Calculated properties

Cd5S3Se2 (R3m) by mBJ → mean electron mass 0.21 m_e
NbTaB2 (P4/mmm) by PET-MAD-S 1.6 (machine-learned potential) (remark: without LO-TO splitting) → top optical phonon 626 cm-1
tetragonal Cr1 Mo1 N2 (P4/mmm) by MACE-MPA-0 (machine-learned potential) → elastic constant C11 242.6 GPa, elastic constant C12 263.9 GPa, elastic constant C13 72.24 GPa, elastic constant C33 440.2 GPa, elastic constant C44 -9.88 GPa
SnMoS2Se2 (Cm) by DFT-PBE (remark: doubtful: it includes the strain energy of another functional's geometry) → energy of formation -0.3 eV/atom
Ca2Pb3Sn3 (P-4m2), +1.5% biaxial strain in the (001) plane by revPBE (remark: doubtful) → density of states within about 0.2 eV of the Fermi level 0.438 states/eV per atom
hexagonal CdTe by Stillinger-Weber (force field) → volume 34 Å³/atom; vs observed: CdTe (F-43m): volume 34.01 Å³/atom (diffraction)
tetragonal Fe1 Hf1 Sc2 (P4/mmm) by DFT (LDA) → density 7.634 g/cm³, mean distance to the nearest neighbour 2.722 Å, lattice constant a 3.060 Å, lattice constant c 7.533 Å, mean distance from the Sc site to its 13 nearest neighbours 2.942 Å
orthorhombic Nb1 O8 Ta1 W2 (Cmm2), +1% equibiaxial strain in (010) by DFT-r2SCAN (remark: doubtful: the cells may differ in a second way, such as a distortion that only some of them made, so their differences needn't come from the stated change) → density of states within about 0.4 eV of the Fermi level 0.344 states/eV per atom, energy relative to the unstrained cell 18.87 meV/atom, mean in-plane stress, positive in tension 4.950 GPa
tetragonal Cu3 Ir3 W2 (P$\bar{4}$m2), 15 GPa by PET-OMat-S (machine-learned potential) → volume 13 Å³/atom
monoclinic ordered ZrSi$_{0.75}$Ge$_{0.25}$ (P2/m), cell parameters taken from Ti$_4$Si$_3$Ge by DFT-PBEsol → density of states within about 0.2 eV of the Fermi level 0.335 states/eV per atom
monoclinic ordered RuGe$_{0.5}$Si$_{0.5}$ (P2$_1$/m) by PET-OMat-S (machine-learned potential) → energy of formation -0.4 eV/atom
tetragonal Au1 Ga1 Se1 Te1 (P4/mmm) by DFT-r2SCAN (remark: doubtful) → density of states within about 0.2 eV of the Fermi level 0.610 states/eV per atom